Computed values

1. Pt2CuZn (R-3m), (11-20) surface, 5.5 Å film: optB88-vdW density of states within about 0.2 eV of the Fermi level 0.598 states/eV per atom
2. Ag2HgI4 (silver tetraiodomercurate) (P-42m, #111): r2SCAN lattice constant a 6.499 Å, lattice constant c 6.371 Å; vs experimental value: a = 6.34, c = 6.34 Å (diffraction)
3. N4SiY2Zn (Pm, #6): PBEsol volume 14.9 Å³ per atom
4. TlMnCl3 (thallium manganese chloride) (Pnma, #62), (001) slab, film thickness 7.2 Å: PBEsol+DMFT largest lasting moment of a d shell in the paramagnet 4.877 μB, largest instantaneous moment of a d shell 4.889 μB
5. stannite Cu2GeTe4Zn: HSE06 (remark: doubtful) calculated widest gap near the Fermi level 0.532 eV
6. In2Al3N5 (R3m), neutral N vacancy (site 4 of 5), 40-atom cell, from the pure elements: PET-OMat-S (machine-learned potential) formation energy 3.29 eV
7. chalcopyrite cadmium tin arsenide (I-42d, #122): HSE06 calculated widest gap near the Fermi level 0.243 eV, calculated gap between filled and empty levels 0.243 eV; vs experimental value: band gap 0.26 eV
8. Ca2InIr2 (P4/mbm, #127): HSE06 density of states within about 0.2 eV of the Fermi level 0.186 states/eV per atom
9. AsBiSr2Zn (Cmc2_1, #36): HSE06 calculated band gap 0.61 eV
10. BaCaGe (Pnma, #62): r2SCAN volume 33.4 Å³ per atom
11. BaS3Y2 (P-3m1, #164): PBEsol density of states within about 0.4 eV of the Fermi level 0.381 states/eV per atom
12. CuSc6Te2 (P-62m, #189): PBEsol elastic constant C33 119.3 GPa, elastic constant C44 59.30 GPa, Poisson's ratio (Hill average) 0.250, longitudinal speed of sound in a polycrystal 5.256 km/s, transverse speed of sound in a polycrystal 3.036 km/s, elastic Debye temperature 362.9 K
13. Mo2ReS9TeW2 (Cm, #8): rVV10 formation energy -0.72 eV per atom
14. CdGaSbSe (R3m, #160), substitutional Te impurity at the Sb site, on 1 of 13 sublattice sites: r2SCAN lattice constant a 4.331 Å, lattice constant c 21.45 Å, mean distance from the doped site to its 4 nearest neighbours 2.791 Å, change in volume per atom 0.713 %
15. B3ReU (P6_3/mmc, #194), substitutional La impurity at the U site, on 1 of 6 sublattice sites: LDA+SOC substitution energy 1.67 eV
16. Sb2SnTe4 (R-3m, #166), substitutional Ti impurity at the Sb site, on 1 of 8 sublattice sites: r2SCAN calculated gap between filled and empty levels 0.017 eV
17. ordered Sc3In0.5Ga0.5 (P4/mmm, #123), substitutional Nb impurity at the Sc site (next to 4 In and 8 Sc), on 1 of 24 sublattice sites: r²SCAN+SOC (remark: doubtful: it includes the strain energy of another functional's geometry) substitution energy 0.58 eV
18. GdPtSi, (110) slab, thickness ~7 Å, Ni replacing the outermost Pt atoms: r2SCAN density of states within about 0.2 eV of the Fermi level 0.612 states/eV per atom, spin polarisation near the Fermi level 11.45 %, largest spin moment on one atom 6.869 μB
19. (110) Al2La3Mg surface (P4/mmm, #123), film thickness 5.3 Å: PBEsol work function 2.67 eV
20. TaO2F (tantalum dioxyfluoride) (Imma, #74), neutral F vacancy defect, periodic cell with 32 atoms: PBEsol (remark: doubtful) net spin moment of the cell 0.262 μB, largest spin moment on one atom 0.027 μB
21. AgRh2Sn4 (R-3m, #166): LDA density of states within about 0.2 eV of the Fermi level 0.434 states/eV per atom
22. (110) CsCl-type cesium hydride surface, film thickness 15.8 Å: r2SCAN distance between the film's outermost nuclei 13.49 Å, shortest distance between two atoms 3.190 Å
23. Hf5Zn2Ga (I4/mmm): PBEsol (remark: doubtful: it relaxed to a cell whose proportions differ from the given one's by over 8%) density of states within about 0.4 eV of the Fermi level 0.781 states/eV per atom
24. AcAsCdO (P4/nmm, #129): r2SCAN hole mass (harmonic mean over directions) 0.313 m_e